DFT results

Nb3AsTe3 in P6_3/m, hexagonal by DFT (r2SCAN) (remark: metallic, and in good metals electrons carry most of the heat) -> electronic contribution to the thermal conductivity at room temperature (Wiedemann–Franz law) 5.3 W m⁻¹ K⁻¹, ratio of bulk to shear moduli (K/G) 1.51, longitudinal wave velocity 4.35 km s⁻¹, transverse sound velocity 2.58 km s⁻¹, mean sound speed 2.86 km s⁻¹, Debye temp. 293 K, κ_min 0.63 W m⁻¹ K⁻¹
Y2CuAl3 in Cm by DFT (r2SCAN) (remark: metallic, and in good metals electrons carry most of the heat) -> electronic contribution to the thermal conductivity at room temperature (Wiedemann–Franz law) 16 W m⁻¹ K⁻¹, ratio of bulk to shear moduli (K/G) 1.44, longitudinal wave velocity 5.97 km s⁻¹, transverse sound velocity 3.58 km s⁻¹, mean sound speed 3.97 km s⁻¹, Debye temp. 433 K, κ_min 0.98 W m⁻¹ K⁻¹
SnInTe2 in R-3m, rhombohedral by r2SCAN+rVV10 (remark: metallic, and in good metals electrons carry most of the heat) -> charge-carrier thermal conductivity LσT at room temperature calculated with r²SCAN 12 W m⁻¹ K⁻¹, ratio of bulk to shear moduli (K/G) 2.81, longitudinal wave velocity 3.25 km s⁻¹, transverse sound velocity 1.60 km s⁻¹, mean sound speed 1.79 km s⁻¹, Debye temp. 171 K, κ_min 0.37 W m⁻¹ K⁻¹; vs observed: Sn0.5In0.5Te (alloy, Fm-3m): Debye temperature 165.9 K (doped, calorimetric, T^3 term of the low-temperature heat capacity)
Cu3GeSe4 in I-42m, tetragonal by DFT (r2SCAN) (remark: metallic, and in good metals electrons carry most of the heat) -> electronic contribution to the thermal conductivity at room temperature (Wiedemann–Franz law) 25 W m⁻¹ K⁻¹, ratio of bulk to shear moduli (K/G) 2.74, longitudinal wave velocity 4.33 km s⁻¹, transverse sound velocity 2.15 km s⁻¹, mean sound speed 2.41 km s⁻¹, Debye temp. 260 K, κ_min 0.63 W m⁻¹ K⁻¹